DFT results

Compound & Space group & Case & Method & Remark & Magnetic moment [μB/atom] & measured \\
\hline
D03 Fe3Ge & - & +0.5% uniaxial strain parallel to [111] & PBEsol & - & 1.28 & unstrained Fe3Ge (Fm-3m): saturation moment per atom = 1.323 μB (saturation magnetisation) \\
hafnium cobalt nitride (Hf2CoN2) & I4/mmm, No. 139 & - & r2SCAN-L & doubtful & 0.15 & - \\
Mn-Au-Li compound MnAu6Li & C2/m, No. 12 & - & LDA+SOC & - & 0.53 & - \\
Ta-Co compound TaCo2 & I4/mmm, No. 139 & - & HSE06 & - & 1.10 & - \\